With r2SCAN, we obtain for Hf$_3$NbC$_2$N$_2$ in R$\bar{3}$m, #166 a total magnetic moment per atom of 0.00 μ_B/atom.
Calculations on CsPbZrF$_7$ in Cmcm, #63 with r2SCAN yield a V/N of 19.1 Å3/atom.
With r2SCAN, we obtain for half-Heusler LiAuSb a mass per unit volume of 8.54 g cm⁻³, a formation energy with respect to competing phases of -90 meV atom⁻¹, an E$_{coh}$ of 3.02 eV atom⁻¹ and a DOS at the Fermi level of 0.37 per eV per atom.
With r2SCAN, we obtain for Cs$_2$TlYF$_6$ in Fm$\bar{3}$m, #225 a V/N of 22.4 Å3/atom.
With HSE06, we obtain for carobbiite (potassium fluoride) a theoretical bandgap energy of 8.39 eV. In experiments on it, the band gap is 11.0 eV.
Calculations on NpPt$_2$Si$_2$ in P4/nmm, #129 with r2SCAN yield an enthalpy of formation of -1.02 eV atom⁻¹.
With r2SCAN, we obtain for Si with 28% Ge, doped with 10^20 cm⁻³ Ga, grown at 800 °C a log10 p (cm^-3) of 20.00, an acceptor ionization energy E$_A$ of 0.0310 eV and a supersaturation of the dopant of -0.160 eV.
With r2SCAN, we obtain for the YAlSi$_2$(0001) surface in P$\bar{3}$m1, #164 an E$_a$(H$_2$(g) dissociative adsorption, r2SCAN) of 0.99 eV, an energy of the H$_2$ dissociation transition state with the r2SCAN functional of 0.99 eV and an E$_{FS}$(H$_2$ dissociation, adjacent fragments, r²SCAN) of 0.31 eV.
Calculations on PbHfO3 in Pna21 with HSE06 yield a theoretical bandgap energy of 3.88 eV. In the lab, PbHfO3 (perovskite, Pbam) shows a band gap of 3.4 eV (optical measurement).
Calculations on Ba$_2$ScGaO$_5$ in P6$_3$/mmc, #194 with r2SCAN yield a total magnetic moment per atom of 0.00 μ_B/atom.
With HSE06, we obtain for thenardite-type cadmium orthosilicate a theoretical smallest direct band-gap energy E$_g$,dir of 3.32 eV.
Calculations on NbSnSb in Fmmm, #69 with r2SCAN+rVV10 yield a mass per unit volume of 8.43 g cm⁻³, a formation energy with respect to competing phases of 7 meV atom⁻¹, an E$_{coh}$ of 4.59 eV atom⁻¹ and a DOS at the Fermi level of 0.30 per eV per atom.
With r2SCAN, we obtain for LaTiTa5Mo3 in P4/nmm a mass per unit volume of 12.20 g cm⁻³, an E$_{coh}$ of 6.61 eV atom⁻¹ and a DOS at the Fermi level of 0.967 per eV per atom.
With r2SCAN, we obtain for BaScSnS in Cmcm, #63 a V/N of 27.9 Å3/atom.
Calculations on Nb$_3$Sn$_7$ in P$\bar{1}$, #2 with r2SCAN+rVV10 yield an enthalpy of formation of -0.09 eV atom⁻¹.
Calculations on the SrPdSb(101) surface in Pnma, #62 with r2SCAN+rVV10 yield a work function Φ of 2.64 eV.
With r2SCAN+rVV10, we obtain for indium sulfide iodide in P2$_1$/c, #14 a V/N of 31.9 Å3/atom.
With PBEsol, we obtain for TiN: the TiN(001) surface with 1 N, 1 Si and 1 Ti added, structure aa2dc4 an energy relative to the initial configuration of -4.15 eV.
Calculations on a neutral Zn vacancy in K2ZnSiO4 in I-4 with r2SCAN yield a change in total supercell magnetisation on introducing a vacancy of 2 μ_B.
Calculations on the RaThN$_2$(10$\bar{1}$4) surface in R$\bar{3}$m, #166 with r2SCAN yield a VBM depth below vacuum of 2.25 eV.
With r2SCAN+rVV10, we obtain for Sr4AsCl5 in Immm a mass per unit volume of 3.29 g cm⁻³, a formation energy with respect to competing phases of 28 meV atom⁻¹ and an E$_{coh}$ of 4.27 eV atom⁻¹.
Calculations on D022 VNi$_3$ with PBE yield a V/N of 11.2 Å3/atom. Experiment gives it a volume of 11.14 Å³/atom (diffraction).
With r2SCAN+rVV10, we obtain for the CaAuBi(100) surface in F$\bar{4}$3m, #216 a surface energy of 0.83 J m⁻².
Calculations on Ce$_2$BiN$_2$ in I4/mmm, #139 with r2SCAN+rVV10 yield an enthalpy of formation of -1.51 eV atom⁻¹.